With PBE, we obtain for ordered AlP<sub>0.75</sub>As<sub>0.25</sub> (R3m) a volume of 21.5 Å³/atom.
With PBE+D3, we obtain for a neutral Al-site vacancy (V<sub>Al</sub>) (next to 1 As and 3 P) in ordered AlP<sub>0.5</sub>As<sub>0.5</sub> (R3m) (periodic cell with 28 atoms) a total spin magnetic moment of the cell of 2.908 μ_B and a maximum local spin moment of 0.552 μ_B.
With PBEsol, we obtain for the potassium sodium vanadium fluoride KNaVF<sub>6</sub> (F-43m) (remark: doubtful) an electronic DOS in a window of about ±0.4 eV centered on the Fermi energy of 0.424 states/eV per atom and a spin polarisation in the vicinity of the Fermi level of 99.93 %.
With r2SCAN, we obtain for delta-tungsten mononitride (11-20) (P-6m2) (film thickness 7.2 Å) an electronic DOS in a window of about ±0.2 eV centered on the Fermi energy of 0.517 states/eV per atom.
Calculations on ordered Mg<sub>0.25</sub>Cd<sub>0.5</sub>Zn<sub>0.25</sub>S (Amm2) with PBEsol yield a volume of 23.9 Å³/atom.
Calculations on In-site Cd (Cd<sub>In</sub>) in CuPt-ordered In<sub>0.5</sub>Al<sub>0.5</sub>P (R3m) (substituted fraction x = 1/13) with r2SCAN yield a computed largest energy gap near the Fermi level of 1.601 eV and a computed E<sub>LUMO</sub> − E<sub>HOMO</sub> of 0.000 eV. Experimentally, In0.5Al0.5P (alloy, F-43m) has a smallest direct gap of 2.61 eV (film, 6e+17 carriers per cm³, p-type cladding layer in laser structure, photoreflectance).
With r2SCAN, we obtain for a neutral Si interstitial in GeSi15 (P3m1) (48-atom cell, Ge-rich) (remark: doubtful: it includes the strain energy of another functional's geometry) an E<sub>form</sub> of 4.22 eV.
Calculations on a neutral Se antisite on the Te site (Se<sub>Te</sub>) in ordered PbSe<sub>0.5</sub>Te<sub>0.5</sub> (P-1) (periodic cell with 32 atoms) with LDA yield a computed largest energy gap near the Fermi level of 0.374 eV and a computed E<sub>LUMO</sub> − E<sub>HOMO</sub> of 0.374 eV. Experimentally, undoped PbSe0.5Te0.5 (alloy, Fm-3m) has a band gap of 0.3 eV (300 K, optical gap).
With LDA, we obtain for C-site As (As<sub>C</sub>) (site 4 of 4) in ordered Sn<sub>0.25</sub>Si<sub>1.25</sub>Ge<sub>0.5</sub>C (P3m1) (substituted fraction x = 1/12) an electronic DOS in a window of about ±0.4 eV centered on the Fermi energy of 0.170 states/eV per atom.
With PBEsol, we obtain for a two-dimensional structure of Bi<sub>3</sub>SbTe<sub>3</sub>Se<sub>3</sub> an average distance from each atom to its closest neighbor of 2.903 angstrom, a thickness between the outermost atoms of 7.620 angstrom, a unit cell dimension a of 4.200 angstrom, a lattice parameter b of 7.246 angstrom, a mean Te–neighbor distance (3 nearest neighbors) of 3.052 angstrom and a mean Se–neighbor distance (3 nearest neighbors) of 2.917 angstrom.
With AM05, we obtain for Au-site Pd (Pd<sub>Au</sub>) (2-fold site) in gold phosphide Au<sub>2</sub>P<sub>3</sub> (C2/m) (substituted fraction x = 1/12) (remark: doubtful: it includes the strain energy of another functional's geometry) a substitution energy of -0.27 eV.
With PBEsol, we obtain for a neutral P vacancy in FePO3 (R3m) (40-atom cell) a total spin magnetic moment of the cell of 3 μ_B and a maximum local spin moment of 3.743 μ_B.